niobium disilicide (#63) | PET-OMAD-S (machine-learned potential) | volume per atom 15 A^3/atom; vs experiment: NbSi2 (P6222): volume = 14.60 Å³/atom (diffraction)
scheelite-type lutetium vanadate, -2.4% (110) biaxial strain | SevenNet-0 (machine-learned potential) | volume per atom 11 A^3/atom; vs experiment: unstrained LuVO4 (I41/amd): volume = 12.80 Å³/atom (298 K, diffraction)
PtNi5 intermetallic (#187), +1.5% (0001) biaxial strain | MEAM (force field) | volume per atom 12 A^3/atom
Zr5Ru3 intermetallic (#123) | HSE06 | volume per atom 18 A^3/atom